| compound | symmetry | system | method | remark | result | experimental value |
|---|---|---|---|---|---|---|
| In4AsP3 | Cc | - | mBJ | - | conduction-band effective mass 0.09 m_0 | - |
| CsVBr3 | P63/mmc | +3% biaxial strain in the (0001) plane | PET-OMat-S+D3(BJ) (machine-learned potential) | - | energy relative to the unstrained structure 5.523 meV atom⁻¹; mean in-plane stress (negative in compression) 0.871 GPa | - |
| Li2TaNbO6 | C2, no. 5 | -1.5% biaxial strain parallel to (001) | GGA-PBE | - | energy relative to the unstrained structure 4.801 meV atom⁻¹; mean in-plane stress (negative in compression) -3.727 GPa | - |
| FeCu3 | P4/mmm, no. 123 | +2.4% biaxial strain parallel to (001) | revPBE | - | magnetic moment per atom 0.00 Bohr magnetons per atom | - |
| InSbNi2O6 | R3 | +1% biaxial strain in the (0001) plane | GGA-PBEsol | - | V/N 11.0 A^3/atom | - |
| ZnTe (zinc telluride) | - | - | GW (G0W0@PBE) | - | calculated energy gap 1.74 eV | band gap 2.25 eV (zinc blende) |
| CrMnP2 | P-3m1, no. 164 | - | GGA-PBE | - | crystallographic density D_x 5.608 g/cc; average nearest-neighbor distance 2.321 Å; length of lattice vector a 3.154 Å; lattice parameter c 5.803 Å; mean distance between the phosphorus site and the 6 closest atoms 2.329 Å | - |
| h-boron nitride | P63/mmc, no. 194 | uniaxial [1-100] strain of +0.8% | rev-vdW-DF2 | - | V/N 9.0 A^3/atom | unstrained BN (P63/mmc): volume 9.04 Å³/atom (diffraction) |
| SnGeSi2O8 | C2, no. 5 | - | SevenNet-0 (machine-learned potential) | - | E_form -2.16 eV per atom | - |
| HfZrO4 (HZO) | I41/a, no. 88 | ε_biax = +3% in the (001) plane, all other strains zero | TPSS | - | conduction-band effective mass 0.84 m_0 | - |
| WS2 (tungsten disulphide) | - | ultrathin sheet, lattice parameters set to WSe2 values | r²SCAN | - | average nearest-neighbor distance 2.443 Å; thickness t measured between outermost atomic centres 3.034 Å; mean distance between the sulfur site and the 3 closest atoms 2.443 Å | - |
| SrCaTiSnO6 | Pmmm, no. 47 | at 2.5 gigapascals | rigid-ion Morse (force field) | - | V/N 12.3 A^3/atom | - |
| NiAgCu2 | P2, no. 3 | +4.5% biaxial strain parallel to (001) | EAM (force field) | - | energy relative to the unstrained structure 24.64 meV atom⁻¹; mean in-plane stress (negative in compression) 5.898 GPa | - |
| Co2NiSi3 | P-3m1 | - | GGA-PBE | - | V/N 10.9 A^3/atom | - |
| Ni2Si | Fm-3m | - | MACE-MPA-0 (machine-learned potential) | - | Voigt–Reuss–Hill shear modulus 49.97 GPa; isotropic Young's modulus in the Voigt–Reuss–Hill (VRH) scheme 135.4 GPa; elastic stiffness coefficient c11 216.9 GPa; elastic stiffness coefficient c12 125.0 GPa; elastic stiffness coefficient c44 52.86 GPa | Ni2Si (Pnma): Young's modulus 160.88 GPa |
| Li5ScN2Te | P4/mmm | - | GGA-PBEsol | - | calculated energy gap 0.00 eV | - |
| HfZr2TiN4 | Imm2 | +1.5% biaxial strain in the (001) plane | PET-MAD-S 1.6 (machine-learned potential) | - | V/N 11.6 A^3/atom | - |
| Sr2SnTiO6 | P4/mmm, no. 123 | initial structure: P4/mmm | r²SCAN | doubtful: it includes the strain energy of another functional's geometry | E_form -2.99 eV per atom | - |
| WSeTe | P3m1, no. 156 | -3.6% biaxial strain parallel to (0001) | HSE06@PBE | - | calculated energy gap 0.72 eV | - |
| SnPtS2Se2 | P3m1 | +1.12% shear strain between [11-20] and [0001] | optB88-vdW | doubtful: the gap is so narrow that the bands may be crossed or inverted | calculated energy gap 0.08 eV | - |
| GeSi2O6 | C222, no. 21 | -1.5% biaxial strain parallel to (001) | GGA-PBEsol | - | first-shell Si bond distance (max.) 1.618 Å; out-of-plane strain normal to (001) 1.841 % | - |
| GdYO2 | R3m, no. 160 | -2% biaxial strain parallel to (0001) | GGA-PBE | - | out-of-plane strain normal to (0001) 1.553 % | - |
| SnWS5 | I4mm, no. 107 | - | r²SCAN | - | density of states within about 0.2 eV of the Fermi energy 0.386 states/eV per atom | - |
| CaGe2 (calcium digermanide) | P-3m1, no. 164 | - | PBE+D3(BJ) | - | V/N 22.7 A^3/atom | - |